Cd2Hg4S3Se3 in Cm, -2.4% biaxial strain in the (100) plane by DFT-HSE06 -> calculated smallest direct gap 0.524 eV
Ta6WPd in I4/mmm by DFT-HSE06 -> bulk modulus 222 GPa
tetragonal ordered Mg0.5Cd0.5Se in #122 by SOGGA -> single-crystal elastic constant C33 62.68 GPa, single-crystal elastic constant C44 21.08 GPa, Voigt-Reuss-Hill Poisson ratio ν_VRH 0.370, longitudinal sound speed in the polycrystalline material 3.921 km s⁻¹, isotropic aggregate V_S 1.780 km s⁻¹, elastic-constant Debye temperature T_D 199.4 K
monoclinic Bi2MgO6 in #12 by MACE-MPA-0 (machine-learned potential) -> bulk modulus 90 GPa
trigonal InSSbSe2 in #156, +1% uniaxial strain along [11-20] by HSE06+D3(BJ) -> effective mass of electrons 0.17 m_e
tetragonal AuFe2Pd3 in #123, spins alternating (110) planes by DFT-PBEsol -> magnetic moment 0.0 μB/atom
orthorhombic CoPtSi2Zr in #22 by DFT-HSE06 -> DOS near E_F (about ±0.4 eV) 0.355 states/eV per atom
tetragonal AsLaO4 in #141, -1% biaxial strain in the (001) plane by DFT-PBEsol -> mean atomic volume 15 A^3/atom
tetragonal BeCd4Se5 in #82 by PBEsol+D3(BJ) -> formation energy from the elements -0.5 eV per atom
orthorhombic CaCu2O3 in #59 by DFT-HSE06 -> DOS near E_F (about ±0.4 eV) 0.199 states/eV per atom
HfZrPtTe6 in Cm by rVV10 -> formation energy from the elements -0.6 eV per atom
cubic CmPt2 in #227 by DFT-HSE06 -> DOS near E_F (about ±0.2 eV) 0.312 states/eV per atom, spin polarization near E_F 27.43 %, largest single-site spin moment (m_max) 6.933 μB
orthorhombic AgNb2 in #69, on the lattice of Mo2Ag by DFT-r2SCAN -> DOS near E_F (about ±0.2 eV) 0.607 states/eV per atom, average band velocity magnitude at E_F 5.038 10⁵ m/s
tetragonal PbTe3 in #129 by DFT-r2SCAN -> formation energy from the elements -0.2 eV per atom
monoclinic O6PbSr2Zr in #12 by DFT-PBEsol -> calculated band gap E_g 2.2 eV
cubic AsCs3S4 in #217 by DFT (LDA) -> effective mass of electrons 0.52 m_e
PdWS2Se2 in C2/m by r2SCAN+rVV10 -> mean atomic volume 20 A^3/atom
rhombohedral Mg4PdPt2 in #166 by MACE-MPA-0 (machine-learned potential) -> formation energy from the elements -0.7 eV per atom
H8NC3Cl in P21/c, -1.2% uniaxial strain along [010] by r2SCAN+D3(BJ)-ATM -> reciprocal of the direction-averaged inverse hole effective mass 3.062 m_e, strain energy 0.027 meV/atom, uniaxial stress σ (positive in tension) -0.175 GPa
rock-salt HfN in Fm-3m, +2.4% uniaxial strain along [111] by DFT-HSE06 -> DOS near E_F (about ±0.2 eV) 0.263 states/eV per atom, average band velocity magnitude at E_F 12.16 10⁵ m/s, strain energy 6.877 meV/atom, uniaxial stress σ (positive in tension) 7.675 GPa
NiSi in Pmmn by DFT-r2SCAN -> cell length a 2.969 Å, unit-cell edge length b 3.265 Å, cell parameter along the c axis 4.668 Å, density ρ 6.367 g cm⁻³, mean nearest-neighbor separation 2.333 Å; vs observed: a = 3.027 Å (powder XRD, on the paper's own axes); NiSi (Pnma): density = 5.93 g/cm³
rhombohedral Fe3Nb2Ni in #166, spins parallel by DFT-PBEsol -> cell length a 4.689 Å, cell parameter along the c axis 11.79 Å, density ρ 9.140 g cm⁻³, mean nearest-neighbor separation 2.489 Å
TaF4 in I4/mmm by TASK -> DOS near E_F (about ±0.2 eV) 0.284 states/eV per atom
rhombohedral AlB2O6Y in #148 by DFT-PBEsol -> single-crystal elastic constant C33 218.6 GPa, single-crystal elastic constant C44 72.05 GPa, Voigt-Reuss-Hill Poisson ratio ν_VRH 0.297, longitudinal sound speed in the polycrystalline material 8.489 km s⁻¹, isotropic aggregate V_S 4.561 km s⁻¹, elastic-constant Debye temperature T_D 710.9 K